First-principles data

Calculations on AlAsBiP in Pmm2 (at p = 2 GPa) with SevenNet-l3i5 (machine-learned potential) yield an average volume per atom of 27.2 Å³/atom. Calculations on MgZnTe2 in R3m (-1.5% uniaxial strain along [11-20], other dimensions held) with HSE06@PBE yield a calculated energy gap of 2.19 eV. With r2SCAN meta-GGA, we obtain for LiOH in R3m a calculated energy gap of 5.59 eV. Calculations on Mg3Ge in P63/m with DFT (PBEsol) (remark: doubtful: the k-mesh, or the interpolation on it, may be too coarse) yield a density of states within about 0.2 eV of the Fermi energy of 0.384 states/eV per atom. Calculations on Si4Ge3C in P-43m with DFT (PBE) yield a lattice parameter a of 5.284 Å, a density of 3.851 g/cm^3, an average distance from each atom to its closest neighbor of 2.164 Å, a shortest Si nearest-neighbour distance of 2.031 Å and a maximum distance from Si to its first-shell neighbors of 2.031 Å. With MACE-MPA-0 (machine-learned potential), we obtain for Cr$_2$KO$_6$Y in P$\bar{6}$m2 an average volume per atom of 12.1 Å³/atom. Calculations on Sr2In2AlPb in P3m1 with DFT (PBEsol) yield a density of states within about 0.2 eV of the Fermi energy of 0.545 states/eV per atom. Calculations on TiVO4 in I-4m2 (started as F222) with DFT (PBE) yield a density of 3.969 g/cm^3, an average distance from each atom to its closest neighbor of 1.929 Å, a lattice parameter a of 3.771 Å, a cell length c of 9.577 Å and a minimum nearest-neighbour distance for V of 1.922 Å. With PET-MAD-S 1.6 (machine-learned potential), we obtain for FeLaSi in P4/nmm (at p = 15 GPa) an average volume per atom of 16.5 Å³/atom. With DFT (PBEsol), we obtain for CuNi$_2$Sn in Ama2 (under biaxial strain of +2.4% in the (001) plane) a density of states within about 0.2 eV of the Fermi energy of 0.604 states/eV per atom, a strain energy of 11.85 meV atom⁻¹ and a mean in-plane stress (negative in compression) of 6.141 GPa. Calculations on ordered Sn$_{0.625}$Si$_{0.375}$ in P$\bar{4}$3m with r2SCAN meta-GGA yield a lowest ω$_{opt}$(Γ) (< 0 if imaginary) of 56.52 cm⁻¹. With DFT (PBEsol), we obtain for Sb$_2$V$_3$ in R$\bar{3}$m a calculated energy gap of 0.00 eV. As measured, Sb2V3 (R-3m) has a band gap of 0 eV (a metal, no gap). Calculations on ordered Sc$_{0.625}$Al$_{0.375}$N in C2/m with r2SCAN meta-GGA (remark: doubtful) yield an electron effective mass m* of 0.35 m_0. With DFT (PBEsol), we obtain for ordered BeCdSe$_{0.5}$Te$_{1.5}$ in C2 a static dielectric constant ε$_0$ of 10.7. With PET-MAD-S 1.6 (machine-learned potential), we obtain for N$_4$Nb$_3$Ti in P$\bar{6}$m2 (under biaxial strain of -2% in the (0001) plane) an average volume per atom of 10.3 Å³/atom. With DFT (PBE), we obtain for ordered In$_{0.5}$Ga$_{0.5}$P in P3m1 (under biaxial strain of +0.8% in the (0001) plane) a calculated E$_g$^dir of 0.628 eV. Measurements on unstrained In0.5Ga0.5P (alloy, F-43m) find a band gap of 1.9 eV (298 K, direct, random alloy (disordered Ga/In)). With MACE-MPA-0 (machine-learned potential), we obtain for NiCoF2Cl2 in Cmmm (remark: without LO-TO splitting) a highest Γ-point phonon frequency of 396 cm⁻¹. Calculations on orthorhombic SRO (under biaxial strain of -1.2% in the (100) plane) with r2SCAN meta-GGA yield a density of states within about 0.4 eV of the Fermi energy of 0.822 states/eV per atom, a strain energy of 2.819 meV atom⁻¹ and a mean in-plane stress (negative in compression) of -2.852 GPa. With HSE06 hybrid DFT, we obtain for α-titanium nitride bromide in Pmmn (-1.5% axial strain in the [001] direction) a calculated energy gap of 1.59 eV. Calculations on ordered Sn$_{0.5}$Si$_{0.5}$O$_2$ in C2 (under biaxial strain of +1.5% in the (100) plane) with HSE06@PBE yield a calculated energy gap of 4.06 eV. Calculations on GeSi$_3$TiV in C2 with RPBE yield a density of states within about 0.2 eV of the Fermi energy of 0.344 states/eV per atom. Calculations on θ-tantalum nitride in P$\bar{6}$m2 with PET-OMAD-S (machine-learned potential) yield a lowest ω$_{opt}$(Γ) (< 0 if imaginary) of 496.2 cm⁻¹. Calculations on zinc-blende cadmium sulfide in F$\bar{4}$3m (-3% axial strain in the [001] direction) with PW91 yield an average volume per atom of 25.9 Å³/atom. Measurements on unstrained CdS (F-43m) find a volume of 24.81 Å³/atom (diffraction). With DFT (PBEsol), we obtain for ordered LiTa$_{0.5}$Nb$_{0.5}$O$_3$ in R3 (at p = 12 GPa) a relative volume change of -10.41 %. With PET-OMAD-S (machine-learned potential), we obtain for Ca2CdCuS4 in P4/mmm a lowest ω$_{opt}$(Γ) (< 0 if imaginary) of -108.3 cm⁻¹. With PW91, we obtain for ordered Ba$_{0.5}$Sr$_{0.5}$TiO$_3$ in Cm a calculated energy gap of 2.10 eV. When Ba0.5Sr0.5TiO3 (alloy, Pm-3m) is measured, the optical gap is 3.96 eV (film). Calculations on S$_8$Sn$_2$WZr in C2/m (+1.12% shear deformation between [010] and [001]) with MACE-MPA-0 (machine-learned potential) yield a strain energy of 0.121 meV atom⁻¹ and a shearing stress (τ) of 0.151 GPa. Calculations on ordered Hf$_{0.25}$Zr$_{0.75}$C in Pm$\bar{3}$m (+1% axial strain in the [111] direction) with r2SCAN meta-GGA yield a lattice parameter a of 4.702 Å, a density of 7.988 g/cm^3, an average distance from each atom to its closest neighbor of 2.351 Å, a shortest Hf nearest-neighbour distance of 2.351 Å, a maximum distance from Hf to its first-shell neighbors of 2.351 Å and an avg. transverse strain ε$_T$ of -0.200 %. Calculations on BaSb$_6$Zr in C2/m (under biaxial strain of -2.4% in the (001) plane) with PET-MAD-S 1.6 (machine-learned potential) yield an average volume per atom of 31.1 Å³/atom. With DFT (PBEsol), we obtain for dimolybdenum nitride in R$\bar{3}$m a density of states within about 0.2 eV of the Fermi energy of 0.564 states/eV per atom and a mean Fermi speed of 4.132 10⁵ m/s. With HSE06@PBE, we obtain for a sheet of BiInSeTe2 a calculated energy gap of 1.28 eV. Calculations on C$_3$Nb$_3$Y in P$\bar{6}$m2 (under biaxial strain of +1.5% in the (0001) plane) with DFT (PBE) yield a lattice parameter a of 3.528 Å, a cell length c of 10.67 Å, a density of 5.830 g/cm^3, an average distance from each atom to its closest neighbor of 2.148 Å, a shortest Nb nearest-neighbour distance of 2.037 Å and a maximum distance from Nb to its first-shell neighbors of 2.287 Å.